{"compound": "Cs3WO3F3", "space_group": "No. 146", "method": "r2SCAN", "εs": 8.4}
{"compound": "Na2ZnGeCl6", "space_group": "No. 146", "method": "PBEsol", "harmonic mean of the directional hole effective masses [mₑ]": 4.301, "shear modulus (VRH average) [GPa]": 6.05, "isotropic Young's modulus in the Voigt–Reuss–Hill (VRH) scheme [GPa]": 15.94, "C11 [GPa]": 28.25, "C12 [GPa]": 13.10}
{"compound": "Na2ZnGeSeS3", "space_group": "No. 8", "method": "r2SCAN", "εs": 8.9}
{"compound": "Nb2ZrTiS4Se4", "space_group": "C2/m", "method": "rVV10", "E_f [eV atom⁻¹]": -1.14}
{"compound": "Al2SSeTe", "space_group": "No. 8", "method": "LDA", "remark": "doubtful: it includes the strain energy of another functional's geometry", "E_f [eV atom⁻¹]": -0.73}
{"compound": "Ba4Ge3O10", "space_group": "I4/mmm", "system": "+1.5% uniaxial strain along [110]", "method": "PBEsol+D3", "computed Eg^dir [eV]": 0.584}
{"compound": "Sc2AlN3", "space_group": "No. 164", "method": "sX-LDA", "computed Eg^dir [eV]": 2.818}
{"compound": "Ca2GaSi", "space_group": "No. 38", "method": "PBEsol", "ρ(300 K) [μΩ cm]": 38.3}
{"compound": "ordered In0.75Ga0.25Se0.25S0.75", "space_group": "No. 6", "system": "-1% (001) biaxial strain", "method": "PBEsol", "remark": "doubtful: it relaxed to a cell whose proportions differ from the given one's by over 8%", "strain energy [meV/atom]": 0.917, "mean in-plane normal stress in the tension-positive convention [GPa]": -0.662}
{"compound": "In2AlAs3", "space_group": "P-3m1", "method": "HSE06", "remark": "doubtful", "density of electronic states g(E) within roughly 0.2 eV on either side of the Fermi level [states/eV per atom]": 0.420}
{"compound": "ScAlO3", "space_group": "No. 11", "system": "-3% (100) biaxial strain", "method": "r2SCAN", "remark": "without LO-TO splitting", "highest Γ-point phonon frequency [cm^-1]": 834}
{"compound": "HfCoCuAl", "space_group": "No. 25", "system": "constrained to the TiCoCuAl lattice", "method": "HSE12", "computed band gap Eg [eV]": 0.00}
{"compound": "Hf2OS", "space_group": "P63/mmc", "method": "HSE06", "computed band gap Eg [eV]": 0.00}
{"compound": "Au3Zn", "space_group": "No. 221", "method": "SCAN", "E_f [eV atom⁻¹]": -0.15}
{"compound": "RhCu5", "space_group": "No. 10", "method": "HISS", "density of electronic states g(E) within roughly 0.4 eV on either side of the Fermi level [states/eV per atom]": 0.256}
{"compound": "Ba4LaNd3N4", "space_group": "I4mm", "method": "PBEsol", "E_f [eV atom⁻¹]": -0.80}
{"compound": "LaBr2", "space_group": "No. 160", "method": "HSE06+D3(BJ)", "lowest optical phonon frequency at Γ (imaginary shown as negative) [cm^-1]": 34.73}
{"compound": "CrSi2", "space_group": "No. 139", "method": "HSE06", "cell volume per atom [Å3/atom]": 11.5, "expt.": "CrSi2 (P6422): volume = 12.02 Å³/atom (diffraction)"}
{"compound": "Ga2CS", "space_group": "No. 122", "system": "constrained to the Al2CS lattice", "method": "rSCAN", "computed band gap Eg [eV]": 2.04}
{"compound": "PbZrP2O8", "space_group": "No. 164", "method": "LDA", "E_f [eV atom⁻¹]": -2.74}
{"compound": "MgRhZn", "space_group": "No. 74", "method": "LDA", "density of electronic states g(E) within roughly 0.2 eV on either side of the Fermi level [states/eV per atom]": 0.395}
{"compound": "ordered In0.75Al0.25Sb", "space_group": "No. 156", "method": "HSE06", "cell volume per atom [Å3/atom]": 33.6}
{"compound": "YNbO4", "space_group": "No. 13", "system": "under an applied pressure of 2.5 GPa", "method": "HSE06", "computed band gap Eg [eV]": 4.99, "expt.": "YNbO4 (C2/c) at ambient pressure: band gap = 4.1 eV (powder, absorption edge and luminescence excitation)"}
{"compound": "Ba2BiSbO6", "space_group": "C2/m", "system": "+2% uniaxial strain along [100]", "method": "PBEsol", "cell volume per atom [Å3/atom]": 15.7, "expt.": "unstrained Ba2BiSbO6 (C2/m): volume = 15.54 Å³/atom (diffraction)"}
{"compound": "Ti2Pd2LiAg", "space_group": "No. 38", "method": "r2SCAN", "density of electronic states g(E) within roughly 0.2 eV on either side of the Fermi level [states/eV per atom]": 0.540}
{"compound": "CaBi2HfO6", "space_group": "R3", "method": "SCAN", "remark": "doubtful", "harmonic mean of the directional hole effective masses [mₑ]": 3.726}
{"compound": "ordered RuSi0.5Ge1.5", "space_group": "No. 156", "method": "PBEsol+SOC", "density of electronic states g(E) within roughly 0.2 eV on either side of the Fermi level [states/eV per atom]": 0.488}
{"compound": "NiAg2In", "space_group": "No. 139", "method": "PBEsol", "remark": "doubtful", "⟨vF⟩ [10⁵ m/s]": 8.245}
{"compound": "WSe3", "space_group": "No. 204", "method": "r2SCAN", "remark": "without LO-TO splitting", "highest Γ-point phonon frequency [cm^-1]": 273}
{"compound": "Y3LuCo4", "space_group": "No. 8", "method": "r2SCAN", "density of electronic states g(E) within roughly 0.2 eV on either side of the Fermi level [states/eV per atom]": 0.939}
{"compound": "Ba4SbTe2I", "space_group": "No. 139", "method": "PBE0+SOC", "computed Eg^dir [eV]": 1.721}
{"compound": "TaPd2", "space_group": "No. 71", "system": "+2.4% (001) biaxial strain", "method": "HSE06", "remark": "without LO-TO splitting", "highest Γ-point phonon frequency [cm^-1]": 211}